Calculated properties

DFT-PBEsol run on orthorhombic Ge1 Li4 S4 (Pnma, No. 62) finished: average volume per atom = 18.2 Å³/atom; vs experiment: volume 18.59 Å³/atom (diffraction)
r2SCAN with independent particles and G0W0's gap, where absorption reaches 1 per μm run on LiF (Fm-3m), on the r2SCAN structure finished: theoretical optical bandgap = 14.83 eV; vs experiment: band gap 14.2 eV (bulk)
r2SCAN+rVV10 run on cubic Al20 La1 V2 (Fd-3m, No. 227) finished: longitudinal sound velocity = 7.43 km s⁻¹, transverse speed of sound = 4.43 km s⁻¹, Debye characteristic temperature = 573 K; vs experiment: Debye temperature 510 K (calorimetric, approximate value, specific heat)
BLYP run on YAG (Y3Al5O12) (remark: of the electrons alone, at long wavelengths) finished: refractive index = 1.88, n_max − n_min = 0.000; vs experiment: refractive index 1.83 (garnet, single crystal, at 589 nm, synthetic crystal)
r2SCAN+D3 run on monoclinic Ca2 H2 Mg5 O24 Si8 (C2/m, No. 12) finished: a = 9.779 angstrom, unit cell dimension b = 17.969 angstrom, c-axis length = 5.260 angstrom, angle between the a and c axes = 104.87 °
MS2 run on In1 Sb1 finished: theoretical bandgap energy = 0.00 eV; vs experiment: band gap 0.23 eV (zinc blende, literature experimental data extrapolated to 0 K)
DFT-PBE run on LiCaAlF6 (LiCAF) finished: average volume per atom = 12.1 Å³/atom; vs experiment: volume 11.63 Å³/atom (diffraction)
B3LYP run on monoclinic WO3 (P2_1/c, No. 14), r2SCAN-optimized structure finished: theoretical bandgap energy = 3.29 eV; vs experiment: band gap 2.75 eV (crystalline)
HSEsol run on α-SnSe finished: theoretical minimum vertical gap between the valence and conduction bands = 1.11 eV; vs experiment: smallest direct gap 1.3 eV (bulk)
revTPSS run on Cr3Si-type Nb3Al finished: spin moment at the Nb site = 0.00 Bohr magnetons
HSE06+D3 run on delafossite CuInO2 (R-3m, No. 166) (remark: without LO-TO splitting) finished: ω_max(Γ) = 696 cm-1; vs experiment: highest zone-centre phonon 678 cm⁻¹ (3-layer polytype, powder, Raman)
r2SCAN0 run on orthorhombic Ga1 S9 Sb1 Tb4 (Aea2, No. 41), r2SCAN-optimized structure (remark: 4f levels left out) finished: theoretical bandgap energy = 4.04 eV; vs experiment: band gap 2.44 eV (orthorhombic)
revTPSS run on monoclinic B12 H10 O24 Zn1 (P2_1/c, No. 14) finished: a = 11.693 angstrom, unit cell dimension b = 8.673 angstrom, c-axis length = 8.739 angstrom, angle between the a and c axes = 101.90 °
r2SCAN+D3 run on KF (Fm-3m) finished: theoretical minimum vertical gap between the valence and conduction bands = 7.02 eV; vs experiment: band gap 10.8 eV
HSE06+D3 run on orthorhombic Bi1 Mg2 O6 V1 (Pnma, No. 62) finished: average volume per atom = 12.8 Å³/atom
r2SCANh run on NbSbO4 (Pna21) finished: a = 5.552 angstrom, unit cell dimension b = 4.920 angstrom, c-axis length = 11.887 angstrom; vs experiment: a = 5.557, b = 4.932, c = 11.795 Å (diffraction, on the paper's own axes)